Calculations on Ga5PAsSb3 in R3m (-1.6% equibiaxial strain in (10-10)) with r²SCAN0+SOC yield a cell volume per atom of 24.8 Å^3/atom.
With r²SCAN+D4, we obtain for TlGaO2Cl2 in C2/c a cell volume per atom of 18.7 Å^3/atom.
Calculations on ScGaIn2S6 in Pm with PBEsol yield a cell volume per atom of 23.9 Å^3/atom.
Calculations on LaYCu2Se4 in P-3m1 with SevenNet-0 (machine-learned potential) yield a cell volume per atom of 30.9 Å^3/atom.
Calculations on NaRbS in P4_2/mmc with PBEsol+D3 yield a cell volume per atom of 30.6 Å^3/atom. When NaRbS (P4/nmm) is measured, the volume is 27.78 Å³/atom (diffraction).
With HSE06, we obtain for chalcopyrite AgAlS2 in I-42d a cell volume per atom of 21.4 Å^3/atom. Measurements on AgAlS2 (I-42d) find a volume of 20.80 Å³/atom (diffraction).
Calculations on BaYF5 in P4/mmm (-1.5% equibiaxial strain in (001)) with r²SCAN+D3(BJ) yield a cell volume per atom of 13.7 Å^3/atom.
With r²SCAN-L, we obtain for In2AlNSb2 in P3m1 (at p = 4 GPa) a cell volume per atom of 24.5 Å^3/atom.
With r2SCAN, we obtain for Ti3IrPdIn3 in P-6 a cell volume per atom of 17.9 Å^3/atom.
Calculations on Ti2V3Mn in R-3m with LDA yield a cell volume per atom of 13.4 Å^3/atom.
Calculations on TiAuIn in P6_3/mmc with PBEsol yield a cell volume per atom of 18.0 Å^3/atom.
With r2SCAN, we obtain for Ca3Fe2O5 in Immm a cell volume per atom of 12.4 Å^3/atom.
Calculations on Mg2ZnSSe2 in Imm2 with PBEsol yield a cell volume per atom of 23.6 Å^3/atom.
With r²SCAN+D3(BJ)-ATM, we obtain for Sr4SeS5 in Cm a cell volume per atom of 25.9 Å^3/atom.
With LAK, we obtain for Th2N2Se in P-3m1 (ε_[1-100] = -2%, uniaxial) a cell volume per atom of 20.8 Å^3/atom.
With r²SCAN+D3(BJ), we obtain for HfSnSe4 in C2/m a cell volume per atom of 26.0 Å^3/atom.